Task: estimate the PBE+rVV10L result for InN [F-43m].
Answer: calculated bandgap 0.00 eV
In experiments on it, the band gap is 0.61 eV (zincblende, direct).

Task: estimate the B3LYP result for FeNbSb half-Heusler.
Answer: calculated bandgap 1.66 eV
When it is measured, the band gap is 0.41 eV (room-temperature FTIR reflectance).

Q: What does DFT-PBEsol give for a 2D sheet of GeSe (uniaxial strain ε_xx = +0.75%, x ∥ shortest lattice vector)?
A: The calculated bandgap is 0.86 eV.

Task: estimate the HSE06@PBE result for cubic CsGeBr3 [Pm-3m].
Answer: calculated bandgap 1.29 eV

Q: What does HSE06@PBE give for monoclinic CdPbTe₂ [Cm, #8]?
A: The calculated bandgap is 1.40 eV.

Q: What does HSE06@PBE give for monoclinic NbO₈TaY₂ [P2, #3]?
A: The calculated bandgap is 5.56 eV.

Task: estimate the GW (G0W0 from PBEsol) result for tetragonal O₂TeY₂ [I4/mmm, #139].
Answer: calculated bandgap 2.04 eV

Task: estimate the PBE0 result for trigonal S₃Se₃Sn₂Ti [P3m1, #156].
Answer: calculated bandgap 1.62 eV

Task: estimate the DFT-PBE result for tetragonal CdHg₂Mg₂Te₅ [I-4m2, #119] (-3% (110) biaxial strain).
Answer: calculated bandgap 0.60 eV

Q: What does HSE06@PBE give for corundum-type Ga₂O₃ (-2.4% (0001) biaxial strain)?
A: The calculated bandgap is 4.87 eV.
As measured, unstrained Ga2O3 (α, corundum, R-3c) has a band gap of 5.1 eV.

Q: What does HSEsol give for rhombohedral AsEuISr [R3m, #160] (+2.25% shear deformation between [1-100] and [0001])?
A: The calculated bandgap is 0.97 eV.

Task: estimate the DFT (LDA) result for orthorhombic MoSi₈Ta₂W [Cmm2, #35].
Answer: calculated bandgap 0.00 eV